Calculated properties

* MgGeZn2O4 (P3m1): MACE-MPA-0 (machine-learned potential) frequency of the lowest Γ-point optical mode (negative values denote imaginary frequencies) 26.86 cm-1
* InGa5As3Sb3 (P3m1): WC V/N 27 A^3/atom
* NbWMo (Fmm2), +2.4% biaxial strain in the (001) plane: DFT-PBEsol d_max from Nb to its first coordination shell 2.825 angstrom, strain component in the direction normal to (001) -2.168 %
* CaCd2 (Imma), on the lattice of CaZn2: DFT-PBEsol average DOS within approximately ±0.2 eV of the Fermi level 0.461 states/eV per atom
* WS2, 2D sheet: WC computed electronic band gap 1.8 eV
* IrNiSi2 (Pmn21): WC (remark: doubtful: it includes the strain energy of another functional's geometry) formation enthalpy -0.7 eV atom⁻¹
* CuPt-ordered Ga2PAs (R3m), on the lattice of Al2PAs: GFN1-xTB (tight binding) G_H 37.92 GPa, Hill Young's modulus E_H 100.0 GPa, C11 151.0 GPa, C12 67.27 GPa, C13 58.60 GPa, C33 158.0 GPa
* Sr2HfTiO6 (Pmm2): MACE-MPA-0 (machine-learned potential) V/N 13 A^3/atom
* In3SbTe6, 2D sheet, on the lattice of Bi3SbTe6: DFT-PBEsol (remark: doubtful) CBM depth below vacuum 4.9 eV
* LaIn3 (Pm-3m): vdW-DF-cx V/N 26 A^3/atom
* monoclinic WP2, +0.5% biaxial strain in the (010) plane: DFT-PBE average DOS within approximately ±0.2 eV of the Fermi level 0.270 states/eV per atom
* cubic K2ReBr6, -2% biaxial strain in the (111) plane: DFT-PBE (remark: not the ground state) unit-cell edge length a 10.56 angstrom, density ρ 4.202 g/cm^3, average nearest-neighbor distance 2.786 angstrom, shortest center-to-vertex distance in the K coordination polyhedron 3.691 angstrom, d_max from K to its first coordination shell 3.808 angstrom, strain component in the direction normal to (111) 1.412 % [experiment: unstrained K2ReBr6 (Fm-3m): a = 10.445 Å (diffraction); unstrained K2ReBr6 (J1_1 type, Fm-3m): density 4.4 g/cm³ (X-ray density)]
* PbAl2ZrO6 (R32): SevenNet-l3i5 (machine-learned potential) formation enthalpy -2.5 eV atom⁻¹
* IrPdSi4 (R-3m), at 2 GPa: DFT-PBE computed electronic band gap 0.0 eV
* TlO4Cl (F-43m), +0.75% biaxial strain in the (110) plane: DFT-PBE density ρ 4.245 g/cm^3, average nearest-neighbor distance 1.766 angstrom, shortest center-to-vertex distance in the O coordination polyhedron 1.467 angstrom, d_max from O to its first coordination shell 1.468 angstrom, strain component in the direction normal to (110) -0.699 % [experiment: unstrained TlO4Cl (Pnma): density 4.89 g/cm³ (288 to 298 K)]
* NaGeNO (Pca21), +4.5% shear strain between [001] and [010]: DFT-PBE (remark: doubtful) hole effective mass (harmonic mean over directions) 2.946 mₑ